In experiments on Bi2Te3 (R-3m), the electron affinity is 5.2 eV. A freestanding sheet of rhombohedral bismuth telluride (R3̄m, no. 166) (layer count 3) was studied in vdW-DF-cx, where its conduction band minimum below the vacuum level equals 4.40 eV.
When bulk SiO2 (P42/mnm) is measured, the optical gap is 8.75 eV (single crystal, 290 K, optical absorption threshold). The (001) surface plane of low cristobalite (silica) (8.8 Å slab) was studied in HSE06@PBE, where its theoretical direct band gap equals 5.572 eV.
Within LDA, the neutral V_Mg defect in monoclinic ordered Mg₀.₄Cd₀.₆O (C2/m, no. 12) (30 atoms per supercell) is found to have a net μ_spin per cell of 2 μ_B and a maximum local spin moment of 0.167 μ_B.
In the lab, CdO (monteponite, Fm-3m) shows a formation enthalpy of -61.7 kcal/mol (298 K). cubic cadmium oxide (F4̄3m, no. 216) was studied in PBE+D3, where its enthalpy of formation equals -1.09 eV/atom.
Within PBEsol+U, orthorhombic TiSi₂O₆ (C222, no. 21) is found to have a theoretical energy band gap of 4.33 eV.
The neutral Irᵢ defect in tetragonal IrK₄O₄ (I4/m, no. 87) (36-atom supercell, referenced to the pure elements) was studied in LDA (remark: doubtful: it includes the strain energy of another functional's geometry), where its defect formation enthalpy ΔHf equals 2.37 eV.
Within PET-OMAD-S (machine-learned potential), Sc3Ta3Al2N2 (Amm2) is found to have an average volume per atom of 15.4 Å3/atom.
A freestanding sheet of rhombohedral GST124 (R3m, no. 160) (layer count 2) was studied in r2SCAN (remark: doubtful), where its ionization potential (IP) equals 4.17 eV.
rhombohedral AlMg₄Sb (R3̄m, no. 166) was studied in SevenNet-0 (machine-learned potential), where its average volume per atom equals 26.0 Å3/atom.
A sheet of TaS2 (R-3m) (1 layer) was studied in PBE+D3(BJ), where its cleavage energy equals 0.53 J/m^2.
Within PBE+rVV10L, the neutral V_Y defect in rhombohedral InSc₂YN₄ (R3m, no. 160) (32-atom supercell, referenced to the pure elements) (remark: doubtful: it includes the strain energy of another functional's geometry) is found to have a defect formation enthalpy ΔHf of 8.22 eV.
Within PBEsol, the (100) surface of Cs5Sr2BiSb2 (I4mm) (9.0 Å film) (remark: doubtful: it includes the strain energy of another functional's geometry) is found to have a specific surface energy of 0.27 J/m^2.
Within LDA, In2Al5AsSb4P2 (Cm) is found to have an electron band mass of 0.09 m₀.
Within LDA, the Sn_Bi defect (site 3 of 3) in tsumoite (bismuth monotelluride) (1-in-18 replacement) (remark: doubtful) is found to have a net μ_spin per cell of 0.000 μ_B and a maximum local spin moment of 0.000 μ_B.
Within PBE, the neutral V_Ni defect in pyrite-type nickel diarsenide (Pa3̄, no. 205) (24 atoms per supercell) is found to have an electronic DOS in a window of about ±0.4 eV centered on the Fermi energy of 0.432 states/eV per atom.
Within PBEsol, the neutral V_Ge defect in rhombohedral ordered Ge₁.₅Si₁.₅N₄ (R3, no. 146) (28 atoms per supercell) is found to have an average outward movement of the atoms coordinating the defect site of 0.001 Å and a maximum atomic displacement in the host lattice of 0.125 Å.